compound, space group, case, experimental value, method, remark, result
TaMoN (001) surface, P4/nmm, -, -, r2SCAN+rVV10, -, work function φ 2.75 eV
tetragonal Cu₃AsS₄, -, -, "Cu3AsS4 (phase not stated): formation enthalpy = -172.2 kJ/mol (298 K, EMF)", r2SCAN+rVV10, -, E_form -0.29 eV atom⁻¹
Sc₉In₃O₂, P3̄m1, -, -, r2SCAN, -, elongation of the crystal's equilibrium form 1; flatness of the minimum-surface-energy crystal shape 1; surface area fraction of the dominant form on the equilibrium crystal shape 42 %; mean surface energy of the equilibrium morphology 1.227 J m-2; formation energy of a 5 nm nanoparticle -1.063 eV atom⁻¹; equilibrium crystal shape (ECS) sphericity Ψ 0.93
YFeGa, Imma, -, -, r2SCAN, the magnetic order is undecided, "maximum local magnetic moment 2.76 μB; magnetic polarization J 0.00 T; magnitude of the spin polarization at the Fermi level 0.00 %; lowest energy among non-FM spin configurations, referenced to FM -3 meV per magnetic atom"
PbIn2O5, Cmcm, -, -, r2SCAN, -, mean atomic volume 14.9 Å^3/atom
Ba₂GeSe₄, P2₁/m, -, -, r2SCAN+rVV10, -, crystallographic density D_x 5.11 g/cc; E_hull (compound itself excluded from the hull) -46 meV per atom; cohesion energy 4.35 eV atom⁻¹
BaZnGe, P6₃/mmc, -, volume = 27.68 Å³/atom (diffraction), r2SCAN+rVV10, -, mean atomic volume 27.2 Å^3/atom
Zr₃Ni₂Ge₃, Cmcm, O interstitial, -, r2SCAN, -, binding energy for single-O insertion 4.61 eV; change in cell volume induced by one extra oxygen atom 5.3 Å^3; total magnetic moment of the cell with one extra O atom relative to the pristine cell 0.00 μB
Ni₂SiO₄ spinel, -, -, highest zone-centre phonon = 848 cm⁻¹ (Raman), "harmonic phonons (r2SCAN+U, with PBEsol+U's Born charges)", -, "lowest ω_opt(Γ) (r2SCAN+U, < 0 if imaginary) 168 cm^-1; highest Γ-point phonon frequency without LO-TO splitting (r2SCAN+U) 838 cm^-1; wavenumber of the softest cell-doubling mode from r²SCAN+U (negative when imaginary) 141 cm^-1; largest imaginary phonon frequency (r2SCAN+U, reported as negative, 0 if none) 0 cm^-1; highest r2SCAN+U phonon frequency 944 cm^-1; centroid of the r2SCAN+U phonon DOS 440 cm^-1"
La₃AgSiS₇, P6₃, -, -, r2SCAN, -, crystallographic density D_x 4.65 g/cc; E_hull (compound itself excluded from the hull) -32 meV per atom; cohesion energy 5.20 eV atom⁻¹
Er₅Pd₂Te (001) surface, I4/mcm, -, -, r2SCAN, "on (001), nearest to Er", "dissociation barrier of adsorbed H₂S (r2SCAN) 0.21 eV; E_TS(H₂S dissociation, r²SCAN) -0.553 eV"
LiRhAl₂ (110) surface, Fm3̄m, sites: 1, -, "RPA, on RPBE's structures", -, E_ads(H) from the RPA -0.35 eV
Zr₂Zn₃Al (101̄4) surface, R3̄m, -, -, r2SCAN, -, specific surface energy 1.80 J m-2
Ti₈O₂N₃ (221) surface, C2/m, -, -, r2SCAN, -, work function φ 3.20 eV
RaAl2O4, P6322, -, -, HSE06, -, theoretical minimum direct energy gap 5.54 eV
Mg₂ZnSeS₂, Cmc2₁, -, -, r2SCAN, -, bulk modulus K 61 GPa
Li2HfO3, C2/c, -, -, r2SCAN+rVV10, -, shear modulus 74 GPa; elastic modulus (E) 184 GPa
Cr3Si-type Mo₃Sn, -, -, -, r2SCAN, -, shear modulus 112 GPa; elastic modulus (E) 288 GPa
In₂Te₅(II), -, -, volume = 35.19 Å³/atom (diffraction), r2SCAN+rVV10, -, mean atomic volume 34.9 Å^3/atom
Zr3N2, R-3c, -, -, PBEsol, -, mean atomic volume 14.1 Å^3/atom
Pd₁₃Sn₂, P1̄, -, -, r2SCAN, -, shear modulus 47 GPa; elastic modulus (E) 129 GPa
Hf₃NiGe₃ (001) surface, C2/m, no spin, -, r2SCAN, -, work function φ 3.99 eV
TiPdCu₂ (100) surface, Pmmn, slab: large, -, r2SCAN, -, meta-GGA (r2SCAN) adsorption energy for *H -0.83 eV; meta-GGA (r2SCAN) adsorption energy for *N -1.29 eV; hydrogen adsorption energy minus nitrogen adsorption energy with the r2SCAN meta-GGA functional 0.46 eV
KAg₂SbS₄, I4̄2m, -, -, HSE06, -, formation energy of the most stable exchange antisite pair 0.96 eV
CsHg4Ga5Se12, P1, (011) surface, -, r2SCAN+rVV10, -, specific surface energy 0.47 J m-2
Sr₃Ga₂O₆, I4/mmm, -, -, HSE06, -, theoretical E_gap 2.84 eV
InSiS₃, P3̄1m, -, -, r2SCAN+rVV10, -, energy barrier for interlayer sliding 1.21 meV Å⁻²; energy barrier for interlayer sliding at the more resistant gap if two exist 1.21 meV Å⁻²
Ba₆Al₂O₉, I4/m, -, -, r2SCAN, -, crystallographic density D_x 5.65 g/cc; cohesion energy 5.67 eV atom⁻¹
Hf₂Ti₂N₃, C2/m, -, -, r2SCAN+rVV10, -, mean atomic volume 11.9 Å^3/atom
LiEuAg2P2, P-3m1, -, -, r2SCAN, -, total magnetic moment per atom 0.00 μB/atom
Ni₃(BO₃)₂ (011) surface, Pnnm, -, -, r2SCAN, -, specific surface energy 0.86 J m-2
TaNbW (113) surface, Fmm2, -, -, r2SCAN, -, specific surface energy 2.73 J m-2